First-principles data

| Crystal | Symmetry | System | Method | Remark | Result | experimental value |
|---|---|---|---|---|---|---|
| Nb4Zn3 | P6/mmm | - | PET-OMat-S (machine-learned potential) | - | shear modulus (Hill average) 76.15 GPa; Young's modulus (Hill average) 194.2 GPa; elastic constant C11 245.3 GPa; elastic constant C12 109.4 GPa; elastic constant C13 71.70 GPa; elastic constant C33 298.5 GPa | - |
| OTl2 | - | 2D sheet | PBEsol | - | computed smallest direct gap 0.765 eV | - |
| Co8Fe | I4/mmm, No. 139 | uniaxial [100] strain of +1.6%, laterally clamped | r²SCAN | - | density of states within about 0.2 eV of the Fermi level 0.690 states/eV per atom; spin polarisation near the Fermi level -63.77 %; largest spin moment on one atom 2.841 μB | - |
| Ag3Cu3La2Sr | P-62m, No. 189 | [11-20] axis strained uniaxially by +0.8% | PET-MAD-S 1.6 (machine-learned potential) | - | energy relative to the unstrained cell 0.150 meV/atom; uniaxial stress, positive in tension 0.309 GPa | - |
| CaCrF5 | Immm, No. 71 | - | PBEsol | doubtful: it relaxed to a cell whose proportions differ from the given one's by over 8% | magnetic moment 0.00 μB/atom | - |
| CuS2C2O6F6 | P-1 | -0.5% uniaxial strain along [010] | r2SCAN+D3(BJ) | - | lattice constant a 4.727 Å; lattice constant b 4.847 Å; lattice constant c 10.53 Å; density 2.894 g/cm³; mean distance to the nearest neighbour 1.427 Å; shortest distance from S to its first shell of neighbours 1.433 Å | CuS2C2O6F6 (P-1): a = 4.99 Å (synchrotron X-ray powder diffraction, on the paper's own axes) |
| AlWN3 | Pmc21 | - | PBEsol | - | lowest optical phonon at the zone centre (negative if imaginary) 61.76 cm⁻¹; onset of strong absorption (10 per μm) 1.835 eV; reflectance at 589 nm 29.18 %; refractive index at 589 nm 3.076; extinction coefficient at 589 nm 0.872; refractive index at 193 nm 2.202 | - |
| CuHgTe3Tl | Cm, No. 8 | in the CuHgInTe3 lattice | TASK | - | computed band gap 0.00 eV | - |
| AuCu2GaS4 | I-42m | - | r²SCAN | - | formation energy -0.39 eV/atom | - |
| C6H14N4O4S2 | P-1, No. 2 | under 1 GPa pressure | HSE06+D3 | - | lattice constant a 5.709 Å; lattice constant b 7.236 Å; lattice constant c 8.308 Å; density 1.583 g/cm³; mean distance to the nearest neighbour 1.145 Å; shortest distance from O to its first shell of neighbours 1.211 Å | C6H14N4O4S2 (P-1): a = 6.03, b = 7.511, c = 8.414 Å (single crystal, 100 K, single-crystal X-ray diffraction, on the paper's own axes) |
| Cs2HI | P4/mbm, No. 127 | - | MS2 | - | volume 43.1 Å³/atom | - |
| Co2Ge3Pt5Si | P3m1, No. 156 | - | PBEsol | - | density 13.65 g/cm³; mean distance to the nearest neighbour 2.434 Å; lattice constant a 3.941 Å; lattice constant c 12.12 Å; mean distance from the Pt site to its first shell of neighbours 2.821 Å | - |
| CoPtNiSi3 | Pmm2 | +1% biaxial strain in the (100) plane, other dimensions held | TPSS | - | density of states within about 0.2 eV of the Fermi level 0.550 states/eV per atom | - |
| GeNiTi | P4/nmm, No. 129 | - | r²SCAN | - | density 7.113 g/cm³; mean distance to the nearest neighbour 2.488 Å; lattice constant a 3.666 Å; lattice constant c 6.226 Å; mean distance from the Ti site to its 13 nearest neighbours 2.892 Å | GeNiTi (NiTiSi type, Pnma): density 7.11 g/cm³ (293 K, X-ray density, X-ray diffraction) |
| CrFe2S4 | Cm, No. 8 | - | r²SCAN | doubtful: the cells may be in different spin or electronic states, so their differences needn't come from the stated change | density of states within about 0.2 eV of the Fermi level 0.396 states/eV per atom | - |
| C6H11NO2 | P-1 | +0.5% uniaxial strain along [010] | rVV10 | doubtful: the cell isn't fully relaxed | hole mass (harmonic mean over directions) 7.508 m_e; energy relative to the unstrained cell -0.067 meV/atom; uniaxial stress, positive in tension 0.159 GPa | - |
| AlIrMgRh | F-43m, No. 216 | (001) biaxial strain, ε = +3% | r²SCAN | - | volume 14.4 Å³/atom | - |
| CHf2Se MAX phase | - | - | PBEsol | - | formation energy -1.25 eV/atom | - |
| SeSn4Te4Zn | R3m, No. 160 | - | PET-MAD-S 1.6 (machine-learned potential) | doubtful: it relaxed to a cell whose proportions differ from the given one's by over 8% | volume 31.1 Å³/atom | - |
| AgF6Pt | R-3, No. 148 | under 4 GPa pressure | vdW-DF3-opt1 | doubtful: a missing or small moment may come from starting with too little spin, or none | density of states within about 0.2 eV of the Fermi level 0.918 states/eV per atom | - |
| Al4GeNi5 | P4/mmm, No. 123 | - | r²SCAN | - | formation energy -0.54 eV/atom | - |
| FeLaO6SnSr | Pc, No. 7 | - | PBEsol | not the ground state | electron effective mass 1.64 m_e | - |
| K2MgS4Sn | P-42m, No. 111 | in the MgAg2SnS4 lattice | LDA | - | electron effective mass 0.32 m_e | - |
| As3Be4Cs | P4/mmm, No. 123 | - | BEEF-vdW | - | computed smallest direct gap 0.841 eV | - |
| FeNb2O9Pb3 | P-3m1, No. 164 | - | r²SCAN | - | volume 13.1 Å³/atom | - |
| AlHO5Se | C2/c, No. 15 | - | HSE06 | - | density 3.656 g/cm³; mean distance to the nearest neighbour 1.494 Å; lattice constant a 7.353 Å; lattice constant b 7.386 Å; lattice constant c 7.158 Å; β of the conventional cell 119.1 ° | - |
| Au2LaPt | C2/c, No. 15 | [100] axis strained uniaxially by +0.8% | r²SCAN | - | longest distance from Pt to its first shell of neighbours 3.142 Å; mean transverse strain -0.307 % | - |
| Nb | - | uniaxial [001] strain of -3%, laterally clamped | HSE06 | - | computed band gap 0.00 eV | unstrained Nb (Im-3m): band gap 0 eV (a metal, no gap) |
| Ir12Co2Ni | I4/m | +1.6% biaxial strain in the (001) plane | r²SCAN | - | magnetic moment 0.41 μB/atom | - |
| Nb3W5 | Im-3m, No. 229 | (001) biaxial strain, ε = -2.4% | r²SCAN | - | computed band gap 0.00 eV | - |
| K2O4PTl | Imm2, No. 44 | (001) biaxial strain, ε = -0.75% | DD-RSH-CAM | - | computed band gap 6.68 eV | - |
| PdPt3Si4 | Cm, No. 8 | - | r²SCAN | - | volume 15.0 Å³/atom | - |